We ran r²SCAN+rVV10 on K1 Rh2 Sb2 in I4/mmm and found that its volume is 24.6 Å³ per atom. When Cs2PtAu2(CN)4 in P-1 is calculated with r²SCANh, the volume is 22.9 Å³ per atom. When Ac3 Lu1 Te6 in R-3c is calculated with r²SCAN+rVV10, the volume is 35.2 Å³ per atom. In experiments on PdSe2 (Pbca), the volume is 21.20 Å³/atom (diffraction). We ran optB88-vdW on orthorhombic PdSe2 and found that its volume is 22.2 Å³ per atom.